DFT results

Formula, Symmetry, Method, Remark, Heat of formation [eV atom⁻¹], measured
Sr2Hf3O8 (strontium hafnium oxide), #12, SOGGA, doubtful: it includes the strain energy of another functional's geometry, -3.4, -
ordered CdS0.4Se0.6, #160, BLYP+D3, -, -0.8, -
Ca4MgTe4S, Immm, MS-PBEl, -, -1.6, -
Zn3SeTe2, #156, OFR2, -, -0.6, -
CoAl2Si (cobalt aluminum silicide), #194, r2SCAN, -, -0.2, -
HfTiWSn, P4mm, PBEsol, -, -0.2, -
Ti3NbRu, R3m, rev-vdW-DF2, -, -0.3, -
LaCoH6 (lanthanum cobalt hydride), #166, RPA@r2SCAN, -, -0.3, -
Ba2V2Se2OF2, #139, PBEsol, not the ground state; doubtful: it relaxed to a cell whose proportions differ from the given one's by over 8%, -2.3, -
Zr5TiSn2, I4/mmm, OFR2, -, -0.4, -
MgHgS2, Cm, PBEsol+D3(BJ), doubtful: it includes the strain energy of another functional's geometry, -0.9, -
CdWN2, P63/mmc, PBEsol, -, -0.2, -
AlB2-type MgB2, #191, r2SCAN, -, -0.2, formation enthalpy -51.5 kJ/mol (calorimetry)
HgSe (mercury selenide), #136, r2SCAN+D3(BJ), doubtful: it includes the strain energy of another functional's geometry, -0.2, "HgSe (F-43m): formation enthalpy -46 kJ/mol (298 K, thermochemical tables)"
intermetallic RuGa2, #70, r2SCAN+rVV10, doubtful: it includes the strain energy of another functional's geometry, -0.5, "formation enthalpy -123 kJ/mol (give or take 0.017, by direct synthesis calorimetry)"
ordered In0.2Ga0.8N, #160, PBEsol, -, -0.4, -
intermetallic Y3PdZn2, #164, r2SCAN+SOC, -, -0.6, -
Ag2HgSnS2TeSe, #1, r2SCAN+D3(BJ), -, -0.3, -
TaHfC2 (tantalum hafnium carbide), #160, SevenNet-0 (machine-learned potential), -, -0.7, -
intermetallic PtAgCuAl3, #25, HSE06, -, -0.4, -
Sn3Ge5, Amm2, HSE06, -, 0.1, -
CdSnGe2As4, #82, PBEsol, -, 0.1, -
VMnAs (vanadium manganese arsenide), #129, N12, -, -0.4, -
HfSn2S3Se3, P3m1, HSE06+D3(BJ), -, -0.9, -